Calculated properties

Crystal  Symmetry  System  Method  Remark  Result  lab value
ferroelectric orthorhombic zirconia  -  uniaxially strained by -3% along [010]  DFT-PBE  -  a-axis length 5.377 Å; cell parameter along the b axis 4.950 Å; c 5.171 Å; ρ_calc 5.948 g/cc; mean NN distance 2.061 Å; shortest Zr–neighbor distance in the first coordination shell 2.026 Å  ZrO2 (Pca21): a = 5.26, b = 5.068, c = 5.077 Å (diffraction, on the paper's own axes); unstrained ZrO2 (phase not stated): density 5.82 g/cm³ (300 K)
hexagonal Li₆CS  P6̄m2, no. 187  biaxially strained by +3% in the (0001) plane  DFT-PBEsol  doubtful  a-axis length 4.090 Å; c 7.152 Å; mean NN distance 2.195 Å; longest C–X distance (X = first-shell neighbor) 2.594 Å  -
Mg2Co3Cu3C2  P-4m2  at 5 GPa  DFT-r2SCAN  -  a-axis length 3.795 Å; c 7.538 Å; ρ_calc 6.731 g/cc; mean NN distance 2.036 Å; shortest Mg–neighbor distance in the first coordination shell 2.600 Å; longest Mg–X distance (X = first-shell neighbor) 2.751 Å  -
MnNi2V2O8  Cmce  -  PBE+U  -  a-axis length 6.146 Å; cell parameter along the b axis 11.53 Å; c 8.484 Å  -
orthorhombic HfNbTi₂Si₄ (hafnium niobium titanium silicide)  Pmmm, no. 47  -  DFT-PBEsol  -  a-axis length 3.618 Å; cell parameter along the b axis 4.443 Å; c 7.569 Å; ρ_calc 6.543 g/cc; mean NN distance 2.591 Å; shortest Si–neighbor distance in the first coordination shell 2.555 Å  -
rhombohedral ordered GaAs₀.₅Sb₀.₅  R3m, no. 160  -  DFT-PBEsol  -  a-axis length 4.171 Å; c 40.84 Å; ρ_calc 5.442 g/cc; mean NN distance 2.516 Å  -
monoclinic Mo₂W₂S₅Se₃  Pm, no. 6  uniaxially strained by -1.2% along [100]  PBE+D3(BJ)  -  a-axis length 5.467 Å; cell parameter along the b axis 3.208 Å; c 12.46 Å; ρ_calc 7.271 g/cc; mean NN distance 2.425 Å; shortest Mo–neighbor distance in the first coordination shell 2.392 Å  -
cubic Au₃Ge (gold germanide)  Fm3̄m, no. 225  P = 15 GPa  DFT-r2SCAN  -  a-axis length 6.389 Å; ρ_calc 16.90 g/cc; mean NN distance 2.766 Å  -
hexagonal TaZn₂ intermetallic  P6₃/mmc, no. 194  -  DFT-PBE  -  a-axis length 5.060 Å; c 8.105 Å; ρ_calc 11.52 g/cc; mean NN distance 2.617 Å; shortest Ta–neighbor distance in the first coordination shell 2.927 Å; longest Ta–X distance (X = first-shell neighbor) 3.125 Å  a = 5.07, c = 8.21 Å (MgZn2 type (C14))
orthorhombic ZrNiGe₂ (zirconium nickel germanide)  Pmn2₁, no. 31  biaxially strained by +2% in the (010) plane  DFT-PBEsol  -  a-axis length 3.983 Å; cell parameter along the b axis 5.831 Å; c 5.537 Å; ρ_calc 7.623 g/cc; mean NN distance 2.502 Å; shortest Zr–neighbor distance in the first coordination shell 2.722 Å  -
CaF2-type cobalt disilicide  -  -  DFT-PBE  -  a-axis length 5.372 Å; ρ_calc 4.933 g/cc; mean NN distance 2.326 Å  a = 5.35 Å (C1), density 4.95 g/cm³ (cubic)
gamma-FeTiH₂  Cmmm, no. 65  -  DFT-PBEsol  doubtful  a-axis length 6.042 Å; cell parameter along the b axis 6.920 Å; c 2.758 Å; ρ_calc 6.092 g/cc; mean NN distance 1.819 Å  FeTiH2 (phase not stated): density 5.47 g/cm³
orthorhombic barium nitridoborate  P2₁2₁2₁, no. 19  biaxially strained by +1.6% in the (001) plane  DFT-PBEsol  -  a-axis length 4.274 Å; cell parameter along the b axis 11.15 Å; c 14.37 Å; ρ_calc 4.752 g/cc; mean NN distance 1.813 Å; shortest B–neighbor distance in the first coordination shell 1.343 Å  Ba3B2N4 (P212121): a = 4.247, b = 11.056, c = 14.757 Å (diffraction, on the paper's own axes)
Ni5AuZn6  Pmmm  +1% biaxial strain in the (100) plane  DFT-PBEsol  -  a-axis length 3.335 Å; cell parameter along the b axis 5.409 Å; c 8.117 Å; ρ_calc 10.01 g/cc; mean NN distance 2.508 Å; shortest Zn–neighbor distance in the first coordination shell 2.476 Å  -
rock-salt strontium telluride  Fm3̄m, no. 225  -  DFT-PBEsol  -  a-axis length 6.615 Å; ρ_calc 4.938 g/cc; mean NN distance 3.308 Å  a = 6.66 Å (NaCl type, 298 K), density 4.83 g/cm³ (rock-salt)
hexagonal La2O3  P-3m1  -1.5% uniaxial strain along [1-100]  DFT-PBEsol  -  a-axis length 3.870 Å; c 6.062 Å; ρ_calc 6.801 g/cc; mean NN distance 2.401 Å; shortest O–neighbor distance in the first coordination shell 2.342 Å; longest O–X distance (X = first-shell neighbor) 2.724 Å  unstrained La2O3 (P-3m1): density 6500 kg/m³; unstrained La2O3 (hexagonal, P-3m1): a = 3.937, c = 6.13 Å
orthorhombic MgNaHBr₂  Pmmm, no. 47  P = 5 GPa  DFT-PBE  -  a-axis length 3.596 Å; cell parameter along the b axis 3.644 Å; c 7.278 Å; ρ_calc 3.624 g/cc; mean NN distance 2.402 Å; average Mg-site bond length (2 nearest neighbors) 1.798 Å  -
trigonal CrNa₂O₂F  P3̄m1, no. 164  -  PBE+U  -  a-axis length 3.087 Å; c 16.34 Å  -
VMn₂SbTe₅  -  freestanding sheet  DFT-PBEsol  -  a-axis length 4.015 Å; mean NN distance 2.812 Å; separation of the outermost nuclei along the surface normal 13.44 Å; shortest Sb–neighbor distance in the first coordination shell 2.933 Å; longest Sb–X distance (X = first-shell neighbor) 3.153 Å  -
NiCaSi₂O₆ clinopyroxene  -  uniaxially strained by -2% along [001]  DFT-PBE  -  a-axis length 9.872 Å; cell parameter along the b axis 9.037 Å; c 5.191 Å; ρ_calc 3.730 g/cc; mean NN distance 1.742 Å; shortest Si–neighbor distance in the first coordination shell 1.607 Å  NiCaSi2O6 (C2/c): a = 9.734, b = 8.891, c = 5.228 Å (single crystal, single-crystal X-ray diffraction, on the paper's own axes)
monoclinic AlBNSb  Cm, no. 8  uniaxially strained by -1.5% along [010]  DFT-r2SCAN  -  a-axis length 16.81 Å; cell parameter along the b axis 3.073 Å; c 4.879 Å; ρ_calc 4.594 g/cc; mean NN distance 1.863 Å; shortest Sb–neighbor distance in the first coordination shell 2.235 Å  -
θ-CuAl₂  I4/mcm, no. 140  biaxially strained by +2% in the (001) plane  DFT-PBEsol  -  a-axis length 6.125 Å; c 4.780 Å; ρ_calc 4.353 g/cc; mean NN distance 2.529 Å; shortest Al–neighbor distance in the first coordination shell 2.598 Å; longest Al–X distance (X = first-shell neighbor) 3.263 Å  unstrained CuAl2 (tetragonal, I4/mcm): a = 6.052, c = 4.87 Å; unstrained CuAl2 (khatyrkite, I4/mcm): density 4.42 g/cm³ (calculated from X-ray cell, natural crystal with minor Zn)
rhombohedral AlInO₃ (aluminum indium oxide)  R3c, no. 161  -  DFT-PBEsol  -  a-axis length 5.150 Å; c 13.34 Å; ρ_calc 6.172 g/cc; mean NN distance 1.935 Å; shortest In–neighbor distance in the first coordination shell 2.105 Å; longest In–X distance (X = first-shell neighbor) 2.285 Å  -
LuY  P-6m2  -  DFT-PBEsol  -  a-axis length 3.526 Å; c 5.473 Å; ρ_calc 7.437 g/cc; mean NN distance 3.411 Å; shortest distance between lutetium and a neighbouring atom 3.411 Å  -
orthorhombic Be₂MnV₂O₆ (beryllium manganese vanadium oxide)  Pnnm, no. 58  -  PBE+U  -  a-axis length 4.686 Å; cell parameter along the b axis 5.416 Å; c 8.633 Å  -
rhombohedral Co₂PtNi₂ intermetallic  R3m, no. 160  biaxially strained by +3.6% in the (112̄0) plane  DFT-PBEsol  -  a-axis length 2.626 Å; c 31.65 Å; ρ_calc 11.67 g/cc; mean NN distance 2.489 Å; shortest Ni–neighbor distance in the first coordination shell 2.503 Å; longest Ni–X distance (X = first-shell neighbor) 2.754 Å  -
orthorhombic PdSbI  Pca2₁, no. 29  -  PBE+D3(BJ)  -  a-axis length 6.639 Å; cell parameter along the b axis 6.838 Å; c 6.644 Å; ρ_calc 7.820 g/cc; mean NN distance 2.731 Å; shortest I–neighbor distance in the first coordination shell 2.863 Å  -
2H delafossite AlAuO₂  -  -  DFT-PBE  -  a-axis length 2.932 Å; c 12.32 Å; ρ_calc 9.263 g/cc; mean NN distance 1.989 Å  -
Al2PAs  R3m  -1% biaxial strain in the (0001) plane  DFT-PBEsol  -  a-axis length 3.904 Å; c 19.42 Å; ρ_calc 3.107 g/cc; mean NN distance 2.385 Å; shortest Al–neighbor distance in the first coordination shell 2.369 Å; longest Al–X distance (X = first-shell neighbor) 2.454 Å  -
orthorhombic LiBiCr₂O₆ (lithium bismuth chromium oxide)  Cmm2, no. 35  -  PBE+U  -  a-axis length 7.280 Å; cell parameter along the b axis 7.681 Å; c 4.529 Å  -
orthorhombic V₂NbMoO₈ (vanadium niobium molybdenum oxide)  Cmmm, no. 65  uniaxially strained by +0.8% along [001]  DFT-PBEsol  -  a-axis length 6.568 Å; cell parameter along the b axis 6.695 Å; c 5.750 Å; ρ_calc 5.499 g/cc; mean NN distance 1.944 Å; shortest V–neighbor distance in the first coordination shell 1.933 Å  -
trigonal Zn₄S₂SeTe  P3m1, no. 156  -  DFT-PBEsol  -  a-axis length 3.956 Å; c 13.00 Å; ρ_calc 5.016 g/cc; mean NN distance 2.383 Å; shortest Zn–neighbor distance in the first coordination shell 2.325 Å; longest Zn–X distance (X = first-shell neighbor) 2.618 Å  -